DFT results

When TbH<sub>2</sub> (Fm-3m, #225) ((111) in-plane biaxial strain of -0.75%) is calculated with GGA-PBEsol (remark: not the ground state), the mean carrier speed at the Fermi energy is 0.626 10⁵ m/s, the spin polarization near the Fermi level is -91.33 %, the highest spin moment of any atom is 5.777 μB, the total energy per atom referenced to zero strain is -9.081 meV/atom and the average in-plane normal stress (+ tensile, − compressive) is -1.324 GPa. In the lab, unstrained TbH2 (Fm-3m) shows an ordered moment of 7.6 μB (for Tb, 4.6 K, neutron diffraction).
When PbSiPAs (R3m, #160) (P = 2 GPa) is calculated with r2SCAN+rVV10, the mean carrier speed at the Fermi energy is 10.63 10⁵ m/s.
We ran GGA-PBE on Se (Pm-3m, #221) ((001) in-plane biaxial strain of +3.6%) (remark: doubtful) and found that its mean carrier speed at the Fermi energy is 14.07 10⁵ m/s and its total energy per atom referenced to zero strain is 25.04 meV/atom.
When gamma-VH<sub>2</sub> is calculated with PW91, the mean carrier speed at the Fermi energy is 3.411 10⁵ m/s, the modulus of rigidity (Hill average) is 94.01 GPa, the Hill-averaged Young's modulus is 240.4 GPa, the elastic stiffness constant C<sub>11</sub> is 298.0 GPa, the elastic stiffness constant C<sub>12</sub> is 122.5 GPa and the elastic stiffness constant C<sub>44</sub> is 98.44 GPa.
When V2CSi (R-3m) is calculated with DFT-LDA, the mean carrier speed at the Fermi energy is 2.846 10⁵ m/s.
We ran r2SCAN meta-GGA on ZrN (P6<sub>3</sub>/mmc, #194) (uniaxial strain ∥ [1-100]: -3%) (remark: doubtful) and found that its mean carrier speed at the Fermi energy is 4.741 10⁵ m/s.
When hcp Al (P63/mmc) (started as hcp) is calculated with GGA-PBEsol (remark: doubtful), the mean carrier speed at the Fermi energy is 14.65 10⁵ m/s.
We ran GGA-PBE on In<sub>3</sub>Bi (Fm-3m, #225) (remark: doubtful) and found that its mean carrier speed at the Fermi energy is 9.765 10⁵ m/s.
We ran GGA-PBE on face-centered cubic Ag and found that its mean carrier speed at the Fermi energy is 13.87 10⁵ m/s, its modulus of rigidity (Hill average) is 27.48 GPa, its Hill-averaged Young's modulus is 74.93 GPa, its elastic stiffness constant C<sub>11</sub> is 111.2 GPa, its elastic stiffness constant C<sub>12</sub> is 81.60 GPa and its elastic stiffness constant C<sub>44</sub> is 41.56 GPa. Measurements on it find a shear modulus of 29.5 GPa, a Young's modulus of 80 GPa (bulk), a C11 of 124 GPa (A1, single crystal, 298 K, adiabatic), a C12 of 92 GPa (cubic, single crystal, 298 K, adiabatic) and a C44 of 46.1 GPa.
When TlP (Pm-3m, #221) is calculated with GGA-PBEsol (remark: doubtful), the mean carrier speed at the Fermi energy is 9.273 10⁵ m/s.
We ran DFT-LDA on AgIn (P3m1, #156) (uniaxial strain ∥ [0001]: +0.8%) and found that its mean carrier speed at the Fermi energy is 9.139 10⁵ m/s.
We ran r2SCAN meta-GGA on HfZrN2 (P-6m2) (+0.75% biaxial strain in the (10-10) plane) (remark: doubtful) and found that its mean carrier speed at the Fermi energy is 4.753 10⁵ m/s.